First-principles data

Zn₂AgPd (1 1 0) (P4/mmm, No. 123), 8.0 Å thin film by r²SCAN (remark: doubtful) => DOS near EF (about ±0.2 eV) 0.316 states/eV per atom
Hg3Zn2Te5 (Imm2), (100) surface, 6.7 Å film by HSE12 => electron affinity 3.6 eV
anatase (titania) by Buckingham (force field) => mean atomic volume 11 Å3/atom [experiment: volume 12.01 Å³/atom (diffraction)]
AuPtHf₂ (1 0 0) (P2₁/m, No. 11), 10.2 Å thin film by GGA-PBEsol (remark: doubtful) => DOS near EF (about ±0.2 eV) 0.655 states/eV per atom
Nb₂HfTe₆ (C2/m, No. 12), atomically thin sheet, 2 ML by r²SCAN+D3(BJ) => average nearest-neighbour interatomic distance 2.801 Å, vertical height h between the lowest and highest atoms 10.53 Å, average interlayer distance d 6.787 Å
CsNa2Li3Bi2 (P3m1) by HSE => energy relative to the composition-weighted average of CsNa₅Bi₂ and CsLi₅Bi₂ in their P3m1 forms 29.56 meV atom⁻¹
Cu₅Sc₅O₁₃ (P1, No. 1) by r²SCAN => computed energy separation between the highest filled and lowest empty states 0.026 eV
NiB (nickel monoboride) (C2/c, No. 15), Hᵢ[0], periodic cell with 32 atoms by HSE => DOS near EF (about ±0.4 eV) 0.325 states/eV per atom
AgPd₄Sc₃ (R-3m, No. 166), V_Pd[0] (next to 3 Ag, 6 Pd and 5 Sc), 32-atom simulation cell, with respect to the elemental phases by r²SCAN (remark: doubtful) => defect formation energy 1.5 eV
Cd₅S₃Se₂ (1 0 0) (Imm2, No. 44), 8.4 Å thin film by HSE => surface energy per unit area 0.4 J m⁻²
Ti8InPbSn2 (Imm2) by r²SCAN-L => DOS near EF (about ±0.4 eV) 0.985 states/eV per atom
Sr2H2BrI (P4mm), neutral Br interstitial, 24-atom cell by r²SCAN => cell spin magnetic moment 1 μB, largest local spin magnetic moment μ_spin 0.059 μB
NaMnCl3 (R-3), neutral Mn vacancy, 30-atom cell by DFT-LDA => cell spin magnetic moment 23 μB, largest local spin magnetic moment μ_spin 4.303 μB
TcBa₃O₆ (C2/m, No. 12) by GGA-PBEsol => formation energy -2.4 eV per atom
Mg2Rh2Si (P4/mbm), neutral C interstitial, 40-atom cell by GGA-PBEsol => DOS near EF (about ±0.4 eV) 0.313 states/eV per atom
Co3PdNi2 (P3m1), (11-20) surface, 6.3 Å film by HSE => electron work function 4.1 eV